| Compound | Space group | System | Method | Remark | Result | experimental value |
|---|---|---|---|---|---|---|
| BeO | P4_2/mnm | under uniaxial strain of -0.5% in the [001] direction | PET-MAD-S 1.6 (machine-learned potential) | - | atomic volume 7 Å^3/atom | unstrained BeO (P42/mnm): volume = 6.97 Å³/atom (diffraction) |
| W2MoCr | Fm-3m | - | PBEsol+SOC | - | density of states N(E) averaged over approximately E_F ± 0.2 eV 0.507 states/eV per atom | - |
| AgLaCu | P4/nmm | - | r²SCAN | - | atomic volume 23 Å^3/atom | - |
| MgTe2 | I4/mcm | - | r²SCAN | - | calculated electronic band gap 0.0 eV | - |
| ordered VSe1.25S0.75 | Cm | - | rev-vdW-DF2 | - | magnetic moment per atom 0.3 Bohr magnetons per atom | - |
| Ba2Bi2O7 | Imma | - | r2SCAN+D3(BJ) | - | atomic volume 16 Å^3/atom | - |
| HfTi2SnC4 | P3m1 | - | GGA-PBEsol | without LO-TO splitting | top zone-centre optical mode 692 cm⁻¹ | - |
| Cs2AgRhCl6 | P-3m1 | -2% equibiaxial strain in (10-10) | GGA-PBEsol | - | strain-induced change in total energy 1.739 meV/atom; mean in-plane stress σ_∥ (positive = tensile) -0.503 GPa | - |